First-principles data

r2SCAN predicts that Al3 B1 O6 (Pm, No. 6) has a bulk modulus B0 of 148 GPa.
HSE06 gives Al1 Fe1 O3 (R-3, No. 148) a volume of 9.3 Å^3/atom. As measured, Al1 Fe1 O3 (Pna21) has a volume of 9.82 Å³/atom (30 K, diffraction).
r2SCAN+rVV10 predicts that Cu4 Na1 Ni20 Ta4 Te4 (I4/mmm, No. 139) has a G-modulus of 46 GPa and a Young's modulus E of 119 GPa.
r2SCAN gives Bi1 Br3 Se4 W2 (P312, No. 149) a volumetric mass density of 6.71 g/cc, an energy relative to the most stable decomposition products of 26 meV per atom and a cohesive energy of 3.91 eV per atom.